First-principles data

We ran PBEsol on Ba8Cu3Ag3Zn2 in P1 and found that its computed band gap is 0.00 eV.
When sinoite (disilicon dinitride oxide) (+1.2% [100]/[010] shear strain) is calculated with HSE06, the computed band gap is 6.61 eV.
Experimentally, unstrained GeO2 (rutile, P42/mnm) has a band gap of 4.68 eV. When cristobalite-type germanium dioxide in P41212 (-2.4% strain along [110], no Poisson relaxation) is calculated with HSE06, the computed band gap is 5.33 eV.
We ran HSE06 on Zn4SnTe4Se in Cm and found that its computed band gap is 1.61 eV.
When Ni2AuCuSn4 in P312 is calculated with HSE06, the computed band gap is 0.00 eV.
We ran SCAN on BaScGeF in P4/nmm (keeping the BaAlGeF lattice) and found that its computed band gap is 0.00 eV.
When La2InO2 in I4/mmm (-0.8% (001) biaxial strain) is calculated with HSE06, the computed band gap is 0.00 eV.
We ran r2SCANh on In2Se5 in Cc (-3% uniaxial strain along [100]) and found that its computed band gap is 2.03 eV.
We ran HSE06 on HgMg2Zn2SeTe4 in Cm and found that its computed band gap is 1.15 eV.
When Sr2CuF6 in Cmce (+1% strain applied along the [100] axis) is calculated with B1WC, the computed band gap is 4.40 eV.
We ran N12 on ScAuPb5 in P4/mmm and found that its computed band gap is 0.00 eV.
When Fe2PtPdNi4 in P4/mmm is calculated with HSE03, the computed band gap is 0.00 eV.
We ran MS1 on Co2AgS4 in Fd-3m (under an applied pressure of 7.5 GPa) and found that its computed band gap is 0.00 eV.
When Na3VSSe3 in R3m is calculated with MS2, the computed band gap is 2.02 eV.
When C6H3Cl2NO2 in P21/m is calculated with DSH, the computed band gap is 4.90 eV.
When C6H6N4O2 in P-1 (under an applied pressure of 4 GPa) is calculated with DD-r2SCANH, the computed band gap is 5.28 eV.
In the lab, Cu2ZnSnSe4 (I-4) shows a band gap of 0.98 eV (powder, diffuse reflectance). When kesterite Cu2ZnSnSe4 in I-4 is calculated with HSE06, the computed band gap is 0.80 eV.
When scandium oxyiodide in P2/c (keeping the FeOI lattice) is calculated with PBE0, the computed band gap is 3.58 eV.
We ran PBEsol on Mg3RhO6 in R-3 (remark: doubtful: a missing or small moment may come from starting with too little spin, or none) and found that its computed band gap is 0.00 eV.
We ran r2SCAN on Cd2TeSO8 in P-4m2 and found that its computed band gap is 2.78 eV.
When Pb6S5Se in C2/m (+1.6% strain along [100], no Poisson relaxation) is calculated with HSE06, the computed band gap is 0.84 eV.
When LiYNiSn in F-43m is calculated with HSE06, the computed band gap is 0.64 eV.
We ran HSE06 on ordered Mg0.25Cd0.75Te in P-4m2 (keeping the MgZn3Te4 lattice) and found that its computed band gap is 2.50 eV.
When Hf4B2GeZn in P-6m2 is calculated with mBEEF, the computed band gap is 0.00 eV.